First-principles data

Within DFT-PBEsol, NiGe in Pmmn (at the lattice parameters of NiSi) is found to have a DOS near E_F (about ±0.2 eV) of 0.272 states/eV per atom and an average Fermi velocity of 6.473 10⁵ m/s.
Sc₂ZrZn₃ in P4/mmm was studied in HSEsol, where its DOS near E_F (about ±0.2 eV) equals 0.520 states/eV per atom.
Within DFT-PBEsol, HfNb₃N₄ in Pmmm (at the lattice parameters of HfZr₃N₄) is found to have a DOS near E_F (about ±0.2 eV) of 0.511 states/eV per atom.
Ni2B in I4/mcm was studied in HISS, where its DOS near E_F (about ±0.2 eV) equals 0.335 states/eV per atom.
Within DFT-PBEsol, TaV2S5Se in P3m1 is found to have a DOS near E_F (about ±0.2 eV) of 0.541 states/eV per atom, a spin polarization P close to the Fermi level of -32.48 % and a maximum local spin moment of 1.105 μB.
Within TASK, CsHg₂ in Imma is found to have a DOS near E_F (about ±0.2 eV) of 0.642 states/eV per atom.
GeSb in Fm-3m (at the lattice parameters of AuSb) was studied in DFT-r2SCAN, where its DOS near E_F (about ±0.2 eV) equals 0.431 states/eV per atom, its Drude plasma energy ħω_p averaged over directions equals 11.06 eV and its ⟨ρλ⟩ (orientational average) equals 6.488 10⁻¹⁶ Ω m².
Within r²SCAN+SOC, Ir₂Au in I4/mmm (at the lattice parameters of Ir₂Pt) is found to have a DOS near E_F (about ±0.2 eV) of 0.998 states/eV per atom and an average Fermi velocity of 3.723 10⁵ m/s.
SnGeSi in P-3m1 (+5.4% shear strain between [11-20] and [1-100]) was studied in DFT-PBEsol, where its DOS near E_F (about ±0.2 eV) equals 0.081 states/eV per atom, its E(ε) − E(0) equals 8.679 meV atom⁻¹ and its shear stress τ equals 1.976 GPa.
V2In in I4/mmm (-1.5% uniaxial strain along [001]) was studied in r²SCAN+rVV10, where its DOS near E_F (about ±0.2 eV) equals 0.644 states/eV per atom, its average Fermi velocity equals 3.740 10⁵ m/s, its Drude plasma energy ħω_p averaged over directions equals 4.194 eV, its ω_p (basal plane) equals 4.899 eV, its intraband plasma frequency ω_p (E ∥ c) equals 2.184 eV and its ⟨ρλ⟩ (orientational average) equals 11.95 10⁻¹⁶ Ω m².
Within WC, VRu₃ in Pm-3m is found to have a DOS near E_F (about ±0.2 eV) of 1.182 states/eV per atom and an average Fermi velocity of 4.395 10⁵ m/s.
YCo4Ga in F-43m (-2% uniaxial strain along [001]) was studied in rMS-RPBEl, where its DOS near E_F (about ±0.2 eV) equals 1.093 states/eV per atom, its spin polarization P close to the Fermi level equals -49.72 %, its maximum local spin moment equals 1.303 μB, its E(ε) − E(0) equals 0.471 meV atom⁻¹ and its σ_uniaxial (tensile > 0) equals -0.435 GPa. Measurements on unstrained YCo4Ga (alloy, P6/mmm) find an ordered moment of 1.6 μB (for Co, 2 K, powder neutron diffraction).
IrRh₂Ga₃ in P4/mmm was studied in LDA (VWN), where its DOS near E_F (about ±0.2 eV) equals 0.386 states/eV per atom.
Within rSCAN, BeAg₂PbO₄ in I-4 is found to have a DOS near E_F (about ±0.2 eV) of 0.415 states/eV per atom.
Within DFT-r2SCAN, Cu2PtNi in Pmmm (on the lattice of Ru2PtNi) is found to have a DOS near E_F (about ±0.2 eV) of 0.724 states/eV per atom, an average Fermi velocity of 3.899 10⁵ m/s, a spin polarization P close to the Fermi level of -46.60 % and a maximum local spin moment of 0.832 μB.
D022 TaPt₃ in I4/mmm was studied in HISS, where its DOS near E_F (about ±0.2 eV) equals 0.251 states/eV per atom and its average Fermi velocity equals 7.782 10⁵ m/s.